With HSE06+D3(BJ), we obtain for Ge4SSe6Te (P3m1) an average volume per atom of 21.6 Å³ per atom.

With PET-MAD-S 1.6 (machine-learned potential), we obtain for In$_{4}$Cu$_{5}$ (I4/mmm, no. 139) (remark: without LO-TO splitting) a highest optical phonon frequency at Γ of 198 cm-1.

Calculations on Al$_{6}$WTa (C2/m, no. 12) with rev-vdW-DF2 (remark: doubtful: it includes the strain energy of another functional's geometry) yield an enthalpy of formation of -0.21 eV per atom.

With r²SCAN, we obtain for Cd$_{3}$S$_{2}$Te (Cm, no. 8) (P1 atomic arrangement) an enthalpy of formation of -0.68 eV per atom.

With r2SCAN+D3(BJ), we obtain for beta-GaSe ([11$\bar{2}$0] axis strained uniaxially by +2%) an average volume per atom of 24.8 Å³ per atom. Experimentally, unstrained GaSe (P63/mmc) has a volume of 24.24 Å³/atom (diffraction).

Calculations on Ni$_{3}$Nb (Pmmn, no. 59) with GGA-PBEsol yield a mean density of states in a window of roughly ±0.2 eV centred on E$_{F}$ of 0.650 states/eV per atom.

Calculations on Ni$_{7}$PtCoFe$_{3}$ (Pmmm, no. 47) (-1% biaxial strain parallel to (001)) with PBEsol+DMFT yield a calculated VBM–CBM gap of 0.00 eV.

With PET-MAD-S 1.6 (machine-learned potential), we obtain for AuIn3Sb2Te2 (P-4m2) an enthalpy of formation of -0.26 eV per atom.

Calculations on ZrSiGe$_{2}$ (Pmm2, no. 25) with GGA-PBEsol yield an average volume per atom of 25.3 Å³ per atom.

Calculations on Zn$_{4}$Cd$_{2}$MgTe$_{7}$ (R3m, no. 160) (-0.75% biaxial strain parallel to (0001)) with r²SCAN yield a lattice parameter a of 4.404 angstrom, a c lattice constant of 77.06 angstrom, a crystallographic density D$_{x}$ of 5.402 g/cm^3, a mean distance to the closest neighbouring atom of 2.679 angstrom, a d$_{min}$(Te–first shell) of 2.643 angstrom and a d$_{max}$ from Te to its first coordination shell of 2.822 angstrom.

Calculations on CdHg$_{3}$S$_{2}$Se$_{2}$ (R$\bar{3}$m, no. 166) with r2SCAN-L (remark: doubtful: it includes the strain energy of another functional's geometry) yield an enthalpy of formation of -0.20 eV per atom.

Calculations on Cu$_{6}$Sc$_{2}$Ge (C2/m, no. 12) ([100] axis strained uniaxially by +1.5%) with MACE-MPA-0 (machine-learned potential) yield a strain energy of 1.116 meV atom⁻¹ and a longitudinal stress in uniaxial tension (+) or compression (−) of 1.509 GPa.

Calculations on La4RhCu3 (Pmm2) with HSEsol yield a mean density of states in a window of roughly ±0.2 eV centred on E$_{F}$ of 0.681 states/eV per atom.

Calculations on AgRhMg$_{5}$ (P4/mmm, no. 123) with r²SCAN yield a bulk modulus B$_{0}$ of 60 GPa.

Calculations on InBi (P4/mmm) (at 4 GPa) with PET-OMAD-S (machine-learned potential) (remark: doubtful: it relaxed to a cell whose proportions differ from the given one's by over 8%) yield an average volume per atom of 26.4 Å³ per atom. Experimentally, InBi (P4/nmm) at ambient pressure has a volume of 29.88 Å³/atom (diffraction).

Calculations on SrCu3O4 (P4/mmm) with GGA-PBEsol (remark: doubtful) yield a spin polarisation in the vicinity of the Fermi level of 28.22 %.